Q: What does r²SCAN give for Ge2PtS2Te [P3m1]?
A: The volume is 20 Å³ per atom.

Q: What does GGA-PBEsol give for Mg3GeS4 [#121]?
A: The formation energy is -1.0 eV per atom.

Q: What does PET-MAD-S 1.6 (machine-learned potential) give for the indium gallium aluminum phosphide InGa2Al2P5 [#44]?
A: The shear modulus (Hill average) is 44.10 GPa, the Young's modulus (Hill average) is 110.9 GPa, the Poisson's ratio (Hill average) is 0.257, the Vickers hardness (empirical estimate) is 6.660 GPa, the longitudinal speed of sound in a polycrystal is 6.124 km/s and the transverse speed of sound in a polycrystal is 3.501 km/s.

Task: estimate the GGA-PBEsol result for Cu2HgSnSe2Te2 [#42] (uniaxial [010] strain of +1%, laterally clamped) (remark: without LO-TO splitting).
Answer: highest zone-center phonon 200 cm⁻¹

Q: What does HSE give for copper metavanadate [#2]?
A: The calculated band gap is 3.5 eV.

Task: estimate the HSE06+BSE result for θ-aluminium oxide (uniaxial [010] strain of -1.5%, laterally clamped).
Answer: binding energy of the lowest direct exciton 0.559 eV, energy of the lowest bright exciton 6.467 eV and refractive index at 589 nm with excitons 1.771
Measurements on unstrained Al2O3 (R-3c) find an exciton binding of 0.13 eV (from a model of the critical points, by vacuum ultraviolet spectroscopy). Measurements on unstrained Al2O3 (sapphire, R-3c) find a refractive index of 1.7 (infrared window).

Q: What does LDA give for the strontium calcium magnesium phosphide SrCaMgP2 [#36]?
A: The volume is 23 Å³ per atom.

Task: estimate the HSE result for YZn2Ga2 [I4/mmm].
Answer: bulk modulus 80 GPa

Q: What does HSE12s give for NaHgSbSe4 [#82]?
A: The electron effective mass is 0.34 electron masses.

Task: estimate the SCAN result for 1T-PdSe2 [P-3m1].
Answer: volume 20 Å³ per atom
When PdSe2 (Pbca) is measured, the volume is 21.20 Å³/atom (diffraction).

Q: What does r²SCAN give for KInS2 [P3m1] (remark: doubtful)?
A: The hole mass (harmonic mean over directions) is 0.907 m_e.

Task: estimate the HSE result for LiZnPO4 [I-4].
Answer: electron effective mass 0.53 electron masses

Q: What does r2SCAN+rVV10 give for Ti2ZnN [P63/mmc] (+1% biaxial strain in the (0001) plane)?
A: The volume is 13 Å³ per atom.

Task: estimate the PBEsol+U result for BaMgOS [P63mc].
Answer: lowest optical phonon at the zone centre (negative if imaginary) 52.00 cm⁻¹, mean electronic relative permittivity 4.182, long-wavelength refractive index (mean over directions) 2.045 and birefringence (extraordinary less ordinary index) -0.097

Q: What does HSE give for the Mg-Ti-Ni compound MgTiNi2 [#225]?
A: The elastic constant C44 is 64.17 GPa, the Poisson's ratio (Hill average) is 0.348, the longitudinal speed of sound in a polycrystal is 5.821 km/s, the transverse speed of sound in a polycrystal is 2.808 km/s and the elastic Debye temperature is 396.7 K.

Q: What does r²SCAN give for InAl3Ga3P4Sb3 [#8]?
A: The calculated band gap is 0.6 eV.